crystal & space group & case & method & remark & volume [Å³/atom] & expt. \\
\hline
MnAu$_{5}$ & Pmmn & spins ferromagnetic & DFT-r2SCAN & - & 17.2 & - \\
MnNi$_{6}$Zn & P$\bar{6}$m2 & -1.2% uniaxial strain along [1-100] & DFT-r2SCAN & - & 11.1 & - \\
Pb4Cu4TeSSe4 & P-1, no. 2 & ε_biax = -2.4% in the (100) plane & vdW-DF3-opt2 & - & 22.8 & - \\
Y2Pt4MgGa & P-3m1 & - & DFT-r2SCAN & - & 19.0 & - \\
V$_{3}$WCo$_{2}$Ge$_{3}$ & Amm2 & - & DFT-HSE06 & - & 13.2 & - \\
IrAuS$_{4}$ & P2/m & +2.25% biaxial strain in the (001) plane & MACE-MPA-0 (machine-learned potential) & - & 19.9 & - \\
MnCo$_{3}$Al$_{2}$ & P4/mmm & - & DFT-PBEsol & - & 11.2 & - \\
LiSr$_{2}$AuO$_{4}$ & P4/mmm & -1% biaxial strain in the (001) plane & SevenNet-0 (machine-learned potential) & - & 14.2 & - \\
TiPdNi$_{4}$ & F$\bar{4}$3m & - & DFT-PBEsol & - & 11.8 & - \\
ScInAl2N4 & Cmmm & - & MACE-MPA-0 (machine-learned potential) & - & 10.6 & - \\
Ni3In2 & P-3m1 & - & DFT-PBEsol & - & 15.2 & - \\
AlBiS & Cmc21 & -1% biaxial strain in the (001) plane & SOGGA & - & 26.0 & - \\
Sr$_{2}$SnTe$_{3}$ & P$\bar{3}$m1 & - & DFT (LDA) & - & 33.5 & - \\
HfZrSn2As2 & P4mm & - & OFR2 & - & 21.1 & - \\
Nb$_{7}$Pb & I4/mmm & - & DFT-PBEsol & - & 18.2 & - \\
TiRu$_{2}$MoN$_{4}$ & P$\bar{3}$m1 & at 9 GPa & DFT-r2SCAN & - & 9.7 & - \\
CeLaCd$_{3}$Pb$_{3}$ & P$\bar{4}$m2 & -2.4% biaxial strain in the (100) plane & DFT-PBEsol & - & 25.3 & - \\
Na$_{2}$HgSiSSe$_{3}$ & Cm & - & DFT-PBEsol & - & 24.7 & - \\
ScSiSe$_{3}$ & R$\bar{3}$ & - & PET-MAD-S 1.6+D3(BJ) (machine-learned potential) & - & 24.2 & - \\
GeSi$_{7}$C$_{2}$ & Imm2 & - & DFT-r2SCAN & - & 15.8 & - \\
PdNO2F6 & Cmmm & - & rev-vdW-DF2 & - & 12.6 & - \\
Ta4Ti3 & P6/mmm & - & DFT-HSE06 & - & 17.8 & - \\
Rb$_{2}$LaReN$_{4}$ & I$\bar{4}$ & at 1 GPa & SevenNet-l3i5 (machine-learned potential) & doubtful: it relaxed to a cell whose proportions differ from the given one's by over 8% & 20.8 & - \\
ScBi2Sb & Cmc21 & - & AM05 & - & 27.0 & - \\
Sb$_{4}$Te$_{3}$ & R$\bar{3}$m & -4.5% uniaxial strain along [11-20] & DFT-HSE06 & - & 32.2 & - \\
KPtF$_{3}$ & Pm$\bar{3}$m & - & PET-MAD-S 1.6 (machine-learned potential) & - & 16.1 & - \\
CaRuO$_{4}$ & I4$_{1}$/amd & - & SevenNet-l3i5 (machine-learned potential) & - & 15.6 & - \\
CsClF$_{6}$ & R$\bar{3}$ & - & DFT-PBEsol & - & 17.2 & - \\
Au7Ni2 & P-31m & -1% uniaxial strain along [1-100] & DFT-HSE06 & - & 16.1 & - \\
spinel Mg$_{2}$GeO$_{4}$ & - & - & DFT (LDA) & - & 9.8 & volume 10.01 Å³/atom (diffraction) \\
W2TiSe4Te2 & P3m1 & - & rVV10 & - & 24.0 & - \\
CBrN & I4mm & at 4 GPa & optB88-vdW & - & 19.8 & - \\